Computed values

compound & space group & case & method & remark & result & measured \\
\hline
TiWO$_{2}$(PO$_{4}$)$_{2}$ & Pc, #7 & - & r2SCAN+rVV10 & - & max. Brillouin FOM (n⁷p²/ρv) 246.1 10⁻⁹ m² s/kg; dn_avg/dP 3.68 10⁻³ per GPa; maximum stress-optic coefficient 9.07 per TPa; maximum acousto-optical figure of merit n⁶p²/(ρv³) for longitudinal sound waves 3.70 10⁻¹⁵ s³/kg & - \\
MgPdSn & Pnma, #62 & - & r2SCAN & - & crystal density 6.64 g/cm³; energy above the convex hull of competing phases 29 meV per atom; cohesive energy (E$_{coh}$) 3.54 eV per atom; Fermi-level density of states 0.38 per eV per atom & - \\
Li2P2S6 & C2/m & - & r2SCAN+D4 & - & cell volume per atom 21 A^3/atom & volume 20.67 Å³/atom (diffraction) \\
LaTeCl & P4/nmm, #129 & - & r2SCAN & without LO-TO splitting & maximum zone-center phonon frequency (no LO-TO splitting) 234 1/cm & - \\
CsKCl$_{2}$F$_{2}$ & P4/mmm, #123 & - & r2SCAN, of the electrons alone, at long wavelengths & - & refr. index 1.600; birefringence 0.411 & - \\
Pb2ScF7 & Immm & - & HSE06 & - & calculated band gap 5.2 eV & - \\
Y2CBr2 & R-3m & - & rev-vdW-DF2 & - & magnetization M 0.0 Bohr magnetons per atom & - \\
Cs$_{2}$SnH$_{2}$F$_{4}$ & I4/mmm, #139 & - & r2SCAN+rVV10 & - & ¹¹⁹Sn quadrupole splitting 3.45 mm/s & - \\
γ-Sn$_{3}$N$_{4}$ & - & - & HSE06 & - & magnetization M 0.0 Bohr magnetons per atom & - \\
WMo$_{2}$Te$_{6}$ & P$\bar{6}$m2, #187 & - & r2SCAN+D4 & or more & maximum directional electron effective mass 50 m₀; effective hole mass m$_{h}$* along the direction of largest mass 50 m₀ & - \\
InAlS3 & Cc & - & the Wannier-Mott model (on r2SCAN's masses and permittivity) & - & effective Bohr radius of the Mott-Wannier exciton 12.2 Å; Wannier–Mott exciton Rydberg energy Ry* 0.113 eV & - \\
γ-GaSe & - & - & r2SCAN+rVV10 & - & average electron effective mass 0.26 m₀ & GaSe (phase not stated): electron mass 0.17 m_e (in the basal plane, direct-gap conduction band minimum) \\
CsLaNb2O7 & Pmc21 & - & r2SCAN & - & cell volume per atom 16 A^3/atom & CsLaNb2O7 (P4/mmm): volume 15.49 Å³/atom (296 K, diffraction) \\
pyrochlore Lu$_{2}$Sn$_{2}$O$_{7}$ & - & - & HSE06 & - & calculated band gap 4.4 eV & - \\
rock-salt SrO & - & - & HSE06 & - & calculated minimum direct band gap 4.88 eV; crystal density 5.03 g/cm³; energy above the convex hull of competing phases -777 meV per atom & smallest direct gap 5.79 eV (NaCl type, single crystal, 2 K, direct gap at X point), density 5.1 g/cm³ (cubic, 298 K) \\
LuI$_{2}$Br & C2, #5 & - & r2SCAN+rVV10 & - & average electron effective mass 0.79 m₀ & - \\
LiY$_{2}$Zn$_{2}$ & P4/mbm, #127 & - & r2SCAN & - & smallest eigenvalue of the plasma frequency tensor 2.92 eV; fraction of incident solar radiation absorbed by a flat surface 38 %; plasmonic FOM (−Re ε/Im ε) at 300 nm 0.00; reflectance R at λ = 300 nm 25 %; visible light transmittance of a film 10 nm thick 33 % & - \\
ordered In$_{0.5}$Ga$_{1.5}$Se$_{3}$ & P1, #1 & - & r2SCAN & - & cell volume per atom 27 A^3/atom & - \\
KCu2Se2 & I4/mmm & - & PBEsol & - & phonon-limited resistivity along the most conductive direction at 300 K 35.58 uOhm cm; ratio of the resistivity along the least conductive direction to that along the most conductive 6.77; electron-phonon resistivity at 77 K in the Ziman approximation 10.14 uOhm cm; temperature coefficient of resistivity (TCR) due to electron-phonon scattering at 300 K 0.35 % per K; τ$_{Drude}$(300 K) 13.4 fs; ħω_p (PBEsol) 2.72 eV & - \\
BiPSe2S2 & P-1 & - & r2SCAN+D4 & - & heat of formation -0.3 eV per atom & - \\
LiTlSe & Pnma, #62 & - & HSE06 & - & calculated band gap 1.7 eV & - \\
Li$_{3}$InN$_{2}$ & Ia$\bar{3}$, #206 & - & the Wannier-Mott model (on r2SCAN's masses and permittivity) & - & effective Bohr radius of the Mott-Wannier exciton 14.4 Å; Wannier–Mott exciton Rydberg energy Ry* 0.090 eV & - \\
LiAsO$_{3}$ & R3c, #161 & - & HSE06 & - & calculated band gap 3.5 eV & - \\
Lu$_{4}$N$_{3}$ & Pm$\bar{3}$m, #221 & - & r2SCAN, for the best-conducting or the mean polarisation & - & E$_{pl}$ of the lowest plasmon mode (best-conducting or average polarization) 16.86 eV & - \\
IrBrCl2 & C2/m & - & r2SCAN+rVV10 & without LO-TO splitting & maximum zone-center phonon frequency (no LO-TO splitting) 325 1/cm & - \\
RhIr & R-3m & - & r2SCAN & - & attenuation length at a wavelength of 30.4 nm from time-dependent DFT 13.2 nm; attenuation length at a wavelength of 58.4 nm from time-dependent DFT 3.6 nm; 30.4 nm reflectivity calculated with time-dependent DFT 2.38 %; 58.4 nm reflectivity calculated with time-dependent DFT 29.4 % & - \\
Ge$_{2}$SCl$_{2}$ & Cmcm, #63 & gap: own, wavelength: 589, thickness: 500 & r2SCAN & - & birefringence (λ = 589 nm) 1.278 & - \\
Ba$_{2}$BeSi$_{3}$ & Imm2, #44 & - & PBEsol with the coupling to phonons & - & Sommerfeld coefficient 7.29 mJ/(mol K²) & - \\
La$_{2}$OsAl$_{3}$ & R$\bar{3}$m, #166 & - & r2SCAN & - & magnetization M 0.0 Bohr magnetons per atom & - \\
orthorhombic MgGeN2 & Pna21 & - & r2SCAN+rVV10 & - & magnetization M 0.0 Bohr magnetons per atom & - \\
Th$_{3}$In & Pm$\bar{3}$m, #221 & - & r2SCAN, from the Fermi surface & - & average Drude plasma frequency 4.24 eV & - \\
Pt2HgCd & P4/mmm & - & r2SCAN & - & crystal density 16.90 g/cm³; energy above the convex hull of competing phases 42 meV per atom; cohesive energy (E$_{coh}$) 3.45 eV per atom; Fermi-level density of states 0.27 per eV per atom & - \\